DFT results

1. Cd2SbI, two-dimensional structure: rSCAN (remark: doubtful) electron affinity (EA) 3.9 eV
2. hexagonal CeAuSn (P63mc), +2% uniaxial strain along [0001]: RPBE average DOS within approximately ±0.2 eV of the Fermi level 2.465 states/eV per atom, spin polarization near the Fermi level 95.70 %, largest local magnetic moment (spin contribution) 0.789 μB
3. Sc2Cl3Br3 (R3): vdW-DF-cx (remark: doubtful) electron effective mass m* 2.22 m_0
4. cubic ZrO2 (Fm-3m): LAK orientationally averaged effective hole mass (harmonic average) 0.723 m_0
5. wurtzite ZnSe (P63mc): GW (G₀W₀@PBE) theoretical minimum vertical band gap 2.150 eV [expt.: band gap 2.79 eV (hexagonal)]
6. orthorhombic AlBN2 (Pmma): HSE06@PBE theoretical energy band gap 3.5 eV
7. cubic WO3 (Pm-3m), -3% uniaxial strain along [110]: vdW-DF-C09 volume per atom 14 Å³/atom [expt.: unstrained WO3 (P21/c): volume 13.24 Å³/atom (diffraction)]
8. rock-salt GeC: GFN1-xTB (tight binding) volume per atom 11 Å³/atom
9. orthorhombic HfSnO4 (Cmmm), +3% biaxial strain in the (001) plane: DFT-PBE volume per atom 13 Å³/atom
10. tetragonal NaReO4 (I41/a): HSE06@PBE theoretical minimum vertical band gap 5.157 eV
11. Cd2SeTe (P3m1): revTPSS volume per atom 32 Å³/atom
12. trigonal SrAs2O6 (P-31m), on the lattice of CaAs2O6: DFT-PBE Debye temperature Θ_D from the average sound velocity 538.2 K